Calculated properties

When Zr3As4 (I-43d) is calculated with SCAN, the cell volume per atom is 19.2 Å^3/atom. When Ag2Au8NbTa (P4/mmm) (+0.75% uniaxial strain along [001]) is calculated with PET-OMat-S (machine-learned potential), the cell volume per atom is 17.9 Å^3/atom. We ran GGA-PBEsol on CoCuCsS2 (I-4m2) (+3% uniaxial strain along [001]) and found that its cell volume per atom is 20.6 Å^3/atom. When CaSr3O (Pm-3m) is calculated with r2SCAN+rVV10, the cell volume per atom is 33.3 Å^3/atom. We ran GGA-PBEsol on Sn6S5 (C2/m) and found that its cell volume per atom is 23.5 Å^3/atom. We ran MACE-MPA-0 (machine-learned potential) on Pd2PtFe2Mn (P4mm) and found that its cell volume per atom is 14.4 Å^3/atom. When Au2TiHf (C2/m) (+2.4% uniaxial strain along [100]) is calculated with r2SCAN meta-GGA, the cell volume per atom is 18.3 Å^3/atom. We ran r2SCAN meta-GGA on ZnSrF4 (I41/a) (+1% biaxial strain in the (100) plane) and found that its cell volume per atom is 14.5 Å^3/atom. When unstrained ZnSrF4 (I41/a) is measured, the volume is 14.42 Å³/atom (diffraction). We ran BEEF-vdW on NiFeAs (P-62m) (remark: not the ground state; doubtful) and found that its cell volume per atom is 12.9 Å^3/atom. We ran SOGGA on PdZr2Si2 (Immm) and found that its cell volume per atom is 16.5 Å^3/atom. We ran BKS (force field) on coesite (SiO2) (C2/c) and found that its cell volume per atom is 11.6 Å^3/atom. Experiment gives SiO2 (C2/c) a volume of 11.39 Å³/atom (diffraction). When GaAl3AsSb3 (P3m1) (+1% biaxial strain in the (10-10) plane) is calculated with r2SCAN meta-GGA, the cell volume per atom is 28.3 Å^3/atom. We ran SOGGA on Ga5InNi4 (Cm) and found that its cell volume per atom is 14.0 Å^3/atom. We ran r2SCAN meta-GGA on SbP3 (R3) and found that its cell volume per atom is 23.0 Å^3/atom. When Bi2O3 (P31c) is calculated with MACE-MPA-0 (machine-learned potential), the cell volume per atom is 17.1 Å^3/atom. Experimentally, Bi2O3 (P-421c) has a volume of 16.91 Å³/atom (diffraction). We ran HISS on Sn2Pd9Hf (P4/mmm) and found that its cell volume per atom is 15.8 Å^3/atom. We ran PET-OMat-S (machine-learned potential) on Sc3NiZn2 (P4/mmm) and found that its cell volume per atom is 17.8 Å^3/atom. When GaIr2LaSi (I4mm) is calculated with r2SCAN meta-GGA, the cell volume per atom is 18.3 Å^3/atom. When Ta5VPt2 (P-4m2) is calculated with MACE-MPA-0 (machine-learned potential), the cell volume per atom is 16.8 Å^3/atom. When Mo2NbSe4Te2 (P-6m2) (+0.8% uniaxial strain along [11-20]) is calculated with rev-vdW-DF2, the cell volume per atom is 23.1 Å^3/atom. When Al5InSbAs5 (P3m1) is calculated with HSE06 hybrid DFT, the cell volume per atom is 24.8 Å^3/atom. When Mn6BGe2 (P-62m) (+1.5% uniaxial strain along [11-20]) is calculated with SevenNet-l3i5 (machine-learned potential), the cell volume per atom is 11.4 Å^3/atom. When CH3N3O2Se (P-1) (at 2 GPa) is calculated with rVV10, the cell volume per atom is 10.8 Å^3/atom. We ran SevenNet-0 (machine-learned potential) on SnCd3O (Pm-3m) and found that its cell volume per atom is 21.0 Å^3/atom. When Rh5Ta (Cmmm) is calculated with r2SCAN+D3(BJ)-ATM, the cell volume per atom is 14.2 Å^3/atom. We ran GFN1-xTB (tight binding) on Mo3WSe8 (P-6m2) (-2% biaxial strain in the (0001) plane) (remark: doubtful: it relaxed to a cell whose proportions differ from the given one's by over 8%) and found that its cell volume per atom is 19.1 Å^3/atom. We ran OFR2 on V4Mo3Ir (P4/mmm) and found that its cell volume per atom is 14.0 Å^3/atom. When ScLu3Ca2O8 (Cm) is calculated with GGA-PBEsol, the cell volume per atom is 12.8 Å^3/atom. We ran HSE06 hybrid DFT on chalcopyrite-type CuPN2 (+1.6% biaxial strain in the (100) plane) and found that its cell volume per atom is 9.7 Å^3/atom. When Ta8Ge (I4/mmm) is calculated with PET-OMat-S (machine-learned potential), the cell volume per atom is 18.0 Å^3/atom. When GaCuSiSe4 (Ama2) is calculated with r2SCAN meta-GGA, the cell volume per atom is 23.4 Å^3/atom. When SnAgCa4N2 (Amm2) (-1.2% uniaxial strain along [001]) is calculated with GGA-PBEsol, the cell volume per atom is 20.5 Å^3/atom.